{"formula": "CuSb3Zr2", "sg": "P-4m2, no. 115", "xc": "optB88-vdW", "volume [Å³/atom]": 22.5, "experiment": "volume = 22.51 Å³/atom (diffraction)"}
{"formula": "Al4N2PSb", "sg": "Pm, no. 6", "case": "uniaxial strain ∥ [001]: +1%", "xc": "DFT-LDA", "volume [Å³/atom]": 15.8}
{"formula": "Al2In3N3P2", "sg": "R3m, no. 160", "xc": "r2SCAN+SOC", "volume [Å³/atom]": 17.1}
{"formula": "AgCuGeHgSe4", "sg": "I-4, no. 82", "case": "under biaxial strain of +1% in the (100) plane", "xc": "r2SCAN meta-GGA", "volume [Å³/atom]": 25.0}
{"formula": "BrClF4HfK2", "sg": "Cm, no. 8", "case": "at 1.5 GPa", "xc": "r2SCAN meta-GGA", "volume [Å³/atom]": 20.1}
{"formula": "Ag3Ti", "sg": "P63/mmc, no. 194", "case": "under biaxial strain of +2% in the (0001) plane", "xc": "EAM (force field)", "volume [Å³/atom]": 17.8}
{"formula": "BrI2", "sg": "C2, no. 5", "case": "uniaxial strain ∥ [010]: +1%", "xc": "r2SCAN+D3(BJ)", "volume [Å³/atom]": 40.7}
{"formula": "BeFH", "sg": "I212121, no. 24", "xc": "r2SCAN meta-GGA", "volume [Å³/atom]": 10.4}
{"formula": "Ga3La4Si5", "sg": "Cm, no. 8", "xc": "DFT (PBEsol)", "volume [Å³/atom]": 21.5}
{"formula": "Co2Ni2Ru", "sg": "C2/m, no. 12", "xc": "DFT (PBEsol)", "volume [Å³/atom]": 11.2}
{"formula": "SnGe4", "sg": "Imma", "case": "+1.2% biaxial strain in the (100) plane", "xc": "DFT (PBEsol)", "volume [Å³/atom]": 25.5}
{"formula": "AlGaO8V2", "sg": "C2/m, no. 12", "xc": "SevenNet-l3i5 (machine-learned potential)", "volume [Å³/atom]": 11.7}
{"formula": "Ca2PdPt", "sg": "Fm-3m", "xc": "revTPSS", "volume [Å³/atom]": 20.7}
{"formula": "BaCdIn3", "sg": "I-4m2, no. 119", "case": "uniaxial strain ∥ [100]: +2%", "xc": "r2SCAN meta-GGA", "volume [Å³/atom]": 29.7}
{"formula": "low quartz (silica)", "case": "under biaxial strain of -1% in the (0001) plane", "xc": "Vashishta (force field)", "volume [Å³/atom]": 12.4, "experiment": "unstrained SiO2 (P3221): volume = 12.56 Å³/atom (298 K, diffraction)"}
{"formula": "Ag2In2SSe3", "sg": "Pm, no. 6", "case": "uniaxial strain ∥ [010]: +2%", "xc": "DFT (PBEsol)", "volume [Å³/atom]": 26.7}
{"formula": "Al2Mg6N", "sg": "Fm-3m, no. 225", "xc": "SCAN+rVV10", "volume [Å³/atom]": 17.9}
{"formula": "Sr2AuCu", "sg": "Fm-3m", "xc": "AM05", "volume [Å³/atom]": 26.4}
{"formula": "YHBrI", "sg": "P63mc", "case": "at 1 GPa", "xc": "r2SCAN+D3(BJ)", "volume [Å³/atom]": 23.5}
{"formula": "AlCuSTe", "sg": "Cc, no. 9", "xc": "SevenNet-0 (machine-learned potential)", "volume [Å³/atom]": 23.0}
{"formula": "NbS3TeV", "sg": "P3m1, no. 156", "xc": "SCAN+rVV10", "volume [Å³/atom]": 20.3}
{"formula": "F6GaSc", "sg": "Fm-3m, no. 225", "xc": "DFT-LDA", "volume [Å³/atom]": 14.4}
{"formula": "Cd3Mg3S2Se4", "sg": "P3m1, no. 156", "xc": "DFT (PBEsol)", "volume [Å³/atom]": 25.9}
{"formula": "Cl4Cs2FZn", "sg": "P4/mmm, no. 123", "xc": "HSE06 hybrid DFT", "volume [Å³/atom]": 31.8}